Simulation summary

CuBS₂ in I-42d, #122 by DD-r2SCANH with spin-orbit coupling → computed electronic band gap 2.8 eV [measured: optical gap 3.61 eV (at an unstated temperature, by diffuse reflectance, on a powder)]
RbBiO3 in Fd-3m by hybrid DFT (HSE06) → computed electronic band gap 0.8 eV
Zn₈Hf₉N₁₈ in P3m1, #156 by DFT (r2SCAN) → computed electronic band gap 0.0 eV
TlBO₃ in Pnma, #62 by r2SCAN+rVV10 → computed electronic band gap 1.2 eV
Ti₈N₁₁ in C2/m, #12 by DFT (r2SCAN) → computed electronic band gap 0.0 eV
Sr₂PtO₃ in Pmm2, #25 by hybrid DFT (HSE06) → computed electronic band gap 1.9 eV
BaWS₄ in Pnna, #52 by DD-RSH-CAM with spin-orbit coupling → computed electronic band gap 3.1 eV
Ni5OF8 in P-1 by r2SCAN+U → computed electronic band gap 3.5 eV
Nd₂Si₃O₉ in P6₃/mcm, #193 by DFT (r2SCAN) (remark: 4f levels left out) → computed electronic band gap 5.0 eV
Mg₃Nb₄O₁₂F₂ in C2/c, #15 by evGW0 → computed electronic band gap 6.0 eV
FePtP₆ in C2/m, #12 by hybrid DFT (HSE06) → computed electronic band gap 0.1 eV
GaP₂O₂N₃ in Pbam, #55 by hybrid DFT (HSE06) → computed electronic band gap 4.6 eV
BaSrSF₂ in P3m1, #156 by DFT (r2SCAN) → computed electronic band gap 3.9 eV
CsGaH₃ in P-3m1, #164 by DFT (r2SCAN) → computed electronic band gap 2.7 eV
SnHPO₃ in C2/m, #12 by DFT (r2SCAN) → computed electronic band gap 3.8 eV
Nb₇C₆ in R-3m, #166 by DFT (r2SCAN) → computed electronic band gap 0.0 eV